compound, symmetry, case, lab value, theory, remark, result
MnSe, R-3m, +1.5% biaxial strain in the (0001) plane, unstrained MnSe (P63mc): volume = 24.70 Å³/atom (diffraction), DFT (PBEsol), -, volume 18.9 Å^3/atom
TiO2 (titanium dioxide), P3121, -, TiO2 (P42/mnm): volume = 10.41 Å³/atom (diffraction), revPBE, -, volume 20.3 Å^3/atom
RhIr, Pmmm, -, -, optB88-vdW, -, density of states within about 0.2 eV of the Fermi energy 1.143 states/eV per atom
K2Ge2Cl3Br3, P-4m2, -, -, DFT (PBEsol), doubtful: the gap is so narrow that the bands may be inverted, electron effective mass 0.07 mₑ
zinc blende aluminum phosphide, F-43m, -, "Vickers hardness = 9.4 GPa (zincblende), Debye temperature = 687 K (300 K)", DFT (PBEsol), -, "isotropic Poisson ratio (VRH) 0.276; hardness (Vickers, empirical estimate) 6.909 GPa; longitudinal sound velocity v_l (polycrystalline) 7.932 km/s; transverse elastic wave velocity in the polycrystal 4.412 km/s; Debye temperature from elastic constants 534.7 K"
Al3B4N7, Cm, P = 8 GPa, -, rVV10, doubtful: the cell isn't fully relaxed, volume 9.6 Å^3/atom
HfTaTe4, -, sheet, -, DFT (PBE), -, work function φ 4.45 eV
Al3PAsSb, P3m1, "uniaxial strain ∥ [11-20]: +2%, transverse dimensions constant", -, DFT (PBE), -, mean nearest-neighbor separation 2.481 angstrom; minimum first-shell distance around Sb 2.611 angstrom; longest Sb bond length in the first coordination shell 2.689 angstrom
AlRuLa2O6, R-3, -, -, PET-OMat-S (machine-learned potential), -, elastic tensor component C44 69.67 GPa; isotropic Poisson ratio (VRH) 0.344; longitudinal sound velocity v_l (polycrystalline) 6.166 km/s; transverse elastic wave velocity in the polycrystal 3.006 km/s; Debye temperature from elastic constants 440.4 K
Ni2CoRuSi8, P4mm, -, -, PW91, -, density of states within about 0.4 eV of the Fermi energy 0.298 states/eV per atom
face-centered cubic tantalum, -, -, -, PW91, -, density of states within about 0.2 eV of the Fermi energy 1.205 states/eV per atom; average v_F 5.703 10⁵ m/s
Cu4Cl3Br, P3m1, -, -, PBE0, -, computed direct band gap 2.288 eV
HfAl2BaO6, Imm2, -, -, SevenNet-l3i5 (machine-learned potential), -, formation energy from the elements -2.92 eV atom⁻¹
Zr2SiGe, Pmmm, -, -, DFT (LDA), -, volume 17.9 Å^3/atom
Zr3Hf2O10, I4/mmm, "(001) biaxial strain, ε = -0.5%", -, DFT (PBE), -, volume 11.0 Å^3/atom
PbGe9, Cm, -, -, PET-OMAD-S (machine-learned potential), -, lowest Γ-point phonon frequency excluding acoustic modes (imaginary reported as negative) 36.87 cm^-1
AsI3 (arsenic triiodide), R-3, -, -, rVV10, -, computed direct band gap 2.112 eV
LuTaO4 (lutetium tantalate), I41md, -, LuTaO4 (P2/c): volume = 11.92 Å³/atom (diffraction), DFT (PBE), -, volume 13.1 Å^3/atom
tetragonal CoLa2O4, I4/mmm, uniaxially strained by +2% along [100], unstrained CoLa2O4 (Cmce): volume = 13.50 Å³/atom (diffraction), PET-OMat-S (machine-learned potential), -, volume 13.9 Å^3/atom
Ga2CoTe4, P-42m, -, -, PET-OMat-S (machine-learned potential), -, volume 30.7 Å^3/atom
Ga5As3Sb2, R3m, "(11-20) biaxial strain, ε = +3.6%", -, PET-OMat-S (machine-learned potential), -, volume 27.7 Å^3/atom
CuNiCo, I4mm, uniaxially strained by +1% along [110], -, EAM (force field), -, "strain energy 0.381 meV atom⁻¹; σ (uniaxial, tension positive) 1.093 GPa"
FeCrNa2O4, Imma, -, -, PBE+U, -, largest single-site spin moment (m_max) 4.270 Bohr magnetons
MnO (manganese(II) oxide), R-3m, "ε_biax = -1.5% in the (0001) plane, all other strains zero", -, DFT (PBEsol), -, total magnetic moment per atom 0.00 μ_B/atom
rock-salt InN, Fm-3m, +0.75% uniaxial strain along [001], -, GFN1-xTB (tight binding), -, lowest Γ-point phonon frequency excluding acoustic modes (imaginary reported as negative) 238.3 cm^-1
HfWTe4, -, "two-dimensional (2D) nanosheet, in the WMoTe4 lattice", -, DFT (LDA), -, density of states within about 0.2 eV of the Fermi energy 0.702 states/eV per atom
Zn3O2S, Imm2, P = 12 GPa, -, GW (G₀W₀@PBE), -, computed band gap 1.87 eV
Ag2Mo5, Fmmm, "(001) biaxial strain, ε = -2.25%", -, PET-OMat-S (machine-learned potential), -, strain energy 19.38 meV atom⁻¹; average in-plane stress (σ_xx + σ_yy)/2 (tensile > 0) -8.844 GPa
SnSi4C2Ge3, Cm, +1% uniaxial strain along [001], -, SevenNet-l3i5 (machine-learned potential), -, volume 17.7 Å^3/atom
Sn2S3Se, P3m1, "(0001) biaxial strain, ε = -1.2%", -, PBE+D3(BJ), -, volume 23.0 Å^3/atom
AlB2P3, R32, -, -, DFT (PBE), -, volume 17.8 Å^3/atom
PtSi, Pm-3m, on the lattice of CoSi, -, DFT (PBE), -, mean nearest-neighbor separation 2.413 angstrom; mean distance between the platinum site and the 8 closest atoms 2.413 angstrom